When B2 cobalt monoaluminide (space group Pm3̄m, cubic) is calculated with PBEsol, the Drude plasma energy (mean over directions) is 4.043 eV and the resistivity times mean free path, ρλ (mean over directions) is 16.91 10⁻¹⁶ Ω m².

We ran LAK on a neutral nitrogen monovacancy (V_{N}) (next to 6 Mo) in ordered W₀.₄Mo₀.₆N (space group P6̄m2, hexagonal) (supercell size: 40 atoms) and found that its density of states within about 0.4 eV of the Fermi level is 0.473 states/eV per atom.

When an isolated sheet of ordered SnS₁.₅Se₀.₅ (space group Cm, monoclinic) (2L) is calculated with r²SCAN+D3(BJ) (remark: doubtful), the electron affinity is 5.12 eV.

When a neutral In-on-As antisite (next to 1 Ga and 3 In) in InGa2As2Sb (space group P3m1) (24-atom cell) is calculated with PBEsol, the density of states within about 0.4 eV of the Fermi level is 0.169 states/eV per atom.

We ran r²SCAN+rVV10 on Ti2W2AlC3 (space group P3m1) and found that its density of states within about 0.4 eV of the Fermi level is 0.279 states/eV per atom.

When FeCoN(100) surface (space group Pmn2₁, orthorhombic) (d_slab = 7.0 Å) is calculated with PBE, the mean distance to the nearest neighbour is 1.855 Å, the distance between the film's outermost nuclei is 5.666 Å and the shortest distance between two atoms is 1.787 Å.

When NaCl-type scandium monoselenide(001) surface (d_slab = 21.6 Å) is calculated with PW91 (remark: doubtful: it includes the strain energy of another functional's geometry), the surface energy is 0.24 J/m².

We ran LDA (VWN) on 3R-NbSe2 (space group R3m) (remark: doubtful: the k-mesh, or the interpolation on it, may be too coarse) and found that its density of states within about 0.2 eV of the Fermi level is 0.870 states/eV per atom.

Experiment gives bulk ZnSe0.5Te0.5 (alloy, F-43m) a band gap of 2.12 eV. We ran HSE06@PBE on ordered ZnSe₀.₅Te₀.₅(112̄0) surface (space group P3m1, trigonal) (d_slab = 6.1 Å) and found that its calculated smallest direct gap is 3.075 eV.

We ran SevenNet-l3i5 (machine-learned potential) on cadmium at the aluminum position (Cd_{Al}) in SrAlSi (space group P6̄m2, hexagonal) (substituted fraction x = 1/8) and found that its substitution energy is 0.17 eV.

We ran LDA on Si6CN7 (space group Pm) (far pair) (remark: doubtful: it includes the strain energy of another functional's geometry) and found that its interaction energy of the pair (negative for attraction) is -0.052 eV.

When the (110) surface of PdAsSe (space group P213) (12.9 Å film) is calculated with r²SCAN, the mean distance to the nearest neighbour is 2.429 Å, the distance between the film's outermost nuclei is 12.81 Å and the shortest distance between two atoms is 2.341 Å.

As measured, SnO (P4/nmm) has an optical gap of 4.2 eV (nanostructure, 1 layer, electron energy-loss onset). When a sheet of SnO (space group Pmn21) (1 layer) is calculated with rVV10, the calculated band gap is 2.50 eV.

We ran revPBE on In₂Al₈P₅Sb₂As₃ (space group Cm, monoclinic) (remark: doubtful: it includes the strain energy of another functional's geometry) and found that its formation energy is -0.40 eV per atom.

When HfGeSi₂N₄O₂ (space group P1, triclinic) is calculated with PBE (remark: doubtful: it includes the strain energy of another functional's geometry), the energy of mixing from GeSiN2O and HfSiN2O in the Cc structure is 32.76 meV/atom.

When ScZn₂Te₃H(112̄0) surface (space group P6̄m2, hexagonal) (d_slab = 3.9 Å) is calculated with AM05, the electron affinity is 4.63 eV.

We ran PBE+D3(BJ) on CdHgCl4 (space group C2/m) and found that its hole mass (harmonic mean over directions) is 1.280 m_e.

In experiments on undoped MgSiO3 (enstatite, Pbca), the band gap is 8.8 eV (300 K, normal-incidence specular reflectance). When a neutral oxygen monovacancy (V_{O}) (next to 2 Mg and 2 Si) in magnesium metasilicate (MgSiO₃) (space group R32, rhombohedral) (supercell size: 40 atoms) is calculated with HSE06@PBE, the calculated widest gap near the Fermi level is 3.853 eV and the calculated gap between filled and empty levels is 3.853 eV.

We ran PBE+D3(BJ) on an isolated sheet of InGaSeTe (space group R3m, rhombohedral) (2L) (remark: doubtful) and found that its electron affinity is 4.53 eV.

We ran PBEsol on MgHf₂O₅(001) surface (space group Cmcm, orthorhombic) (d_slab = 10.4 Å) and found that its surface energy is 1.83 J/m².

When an isolated sheet of LiO₄I (space group I4₁/a, tetragonal) (4L) is calculated with r²SCAN+D4, the ionization potential is 8.87 eV.

We ran PBE+D3(BJ) on niobium at the titanium position (Nb_{Ti}) in TiMoS₄ (space group P6̄m2, hexagonal) (substituted fraction x = 1/4) and found that its density of states within about 0.4 eV of the Fermi level is 0.301 states/eV per atom.

When lithium tetrathiophosphate (Li₃PS₄) (space group I4̄2m, tetragonal) is calculated with PBEsol, the lattice constant a is 5.547 Å, the lattice constant c is 9.959 Å, the density is 1.952 g/cm³, the mean distance to the nearest neighbour is 2.194 Å and the shortest distance between two atoms is 2.054 Å.

We ran SCAN on neutral antisite mercury on the magnesium sublattice (Hg_{Mg}) (5-fold site) in ordered Mg₀.₆₂₅Hg₀.₃₇₅ (space group P6₃/mcm, hexagonal) (supercell size: 32 atoms) and found that its density of states within about 0.4 eV of the Fermi level is 0.286 states/eV per atom.